Calculated properties

HfCo2Si2 (space group Fmmm) by HISS -> V/N 12.8 Å3/atom
magnesium indium selenide (space group I-42m), +0.8% isotropic strain within the (110) plane by HISS -> V/N 28.7 Å3/atom
TiIrCoGe (space group I-4m2), +2% uniaxial strain along [001] by HSE06 hybrid DFT -> V/N 13.3 Å3/atom
Ir6TiHfSc4 (space group C2/m) by SG4 -> V/N 16.1 Å3/atom
EuAgSeF (space group P4/nmm), +3% uniaxial strain along [110] by r2SCAN meta-GGA -> V/N 19.9 Å3/atom; vs measured: unstrained EuAgSeF (P4/nmm): volume 19.89 Å³/atom (293 K, diffraction)
Ga2CuAgSe4 (space group I-4), under 4 GPa pressure by PET-OMAD-S+D3(BJ) (machine-learned potential) -> V/N 21.0 Å3/atom
indium vanadate (space group I41/a) by HISS -> V/N 10.7 Å3/atom; vs measured: InVO4 (Cmcm): volume 13.53 Å³/atom (diffraction)
Ga3Ir2Ti3 (space group P-62m) by HSEsol -> V/N 15.3 Å3/atom
SnCoFeV (space group F-43m) by r2SCAN meta-GGA (remark: doubtful) -> V/N 13.6 Å3/atom
TiSi2Se6 (space group P-31m) by DFT-LDA -> V/N 19.7 Å3/atom
InZnBa2 (space group Fm-3m) by PET-OMAD-S (machine-learned potential) -> V/N 34.8 Å3/atom
HfZrCoNi (space group Amm2), -2% biaxial strain in the (001) plane by r2SCAN meta-GGA -> V/N 15.7 Å3/atom
In4P3Bi (space group P-43m) by revPBE0 -> V/N 28.7 Å3/atom
SnCoLa2 (space group R3m) by HSE06 hybrid DFT -> V/N 27.2 Å3/atom
4H-tin disulfide by rVV10 -> V/N 23.7 Å3/atom
NiRuMoW (space group P-1) by HSE06 hybrid DFT -> V/N 13.6 Å3/atom
Al2GaFe3 (space group P4/mmm) by PET-OMat-S (machine-learned potential) -> V/N 12.0 Å3/atom
PdPtCo2Si2 (space group P4mm), uniaxially strained by +1.5% along [110] by r2SCAN meta-GGA -> V/N 12.6 Å3/atom
Gd2BaO3 (space group P-3m1) by r2SCAN-L (remark: not the ground state) -> V/N 16.4 Å3/atom
rutile titanium dioxide (space group P42/mnm), under 2.5 GPa pressure by BLYP -> V/N 10.8 Å3/atom; vs measured: TiO2 (P42/mnm) at ambient pressure: volume 10.41 Å³/atom (diffraction)
ordered FeAl1.5Ga0.5 (space group C2) by CHGNet 0.3.0 (machine-learned potential) -> V/N 13.0 Å3/atom
GaZnTiMg (space group Pmmm) by HSEsol -> V/N 15.7 Å3/atom
SiGe7 (space group P-4m2), at 8 GPa by Tersoff (force field) -> V/N 20.5 Å3/atom
MoZnN2 (space group P63mc), +1% isotropic strain within the (10-10) plane by PET-MAD-S 1.6 (machine-learned potential) -> V/N 10.6 Å3/atom
Pb3SnO8 (space group Pm) by SevenNet-0 (machine-learned potential) -> V/N 13.6 Å3/atom
ordered Hf0.5Ti0.5Au (space group P4mm), under 10 GPa pressure by mBEEF -> V/N 16.6 Å3/atom
ordered Ge0.5Si1.5C3 (space group Cm), under 15 GPa pressure by HSE06 hybrid DFT -> V/N 9.1 Å3/atom
ZnAgNi2 (space group P4/mmm), under 6 GPa pressure by r2SCAN+rVV10 -> V/N 12.1 Å3/atom
ScK2CsP2O8 (space group P-3m1), uniaxially strained by -2.4% along [11-20] by PET-OMAD-S (machine-learned potential) -> V/N 14.5 Å3/atom; vs measured: unstrained ScK2CsP2O8 (P-3m1): volume 14.72 Å³/atom (293 K, diffraction)
aluminum niobate (space group Pnc2) by vdW-DF-cx -> V/N 10.1 Å3/atom
CsRbNa4Cu2S4 (space group Cmmm) by PET-OMat-S (machine-learned potential) -> V/N 28.1 Å3/atom
CdZnAl2In2O8 (space group Cm) by SevenNet-l3i5 (machine-learned potential) -> V/N 12.2 Å3/atom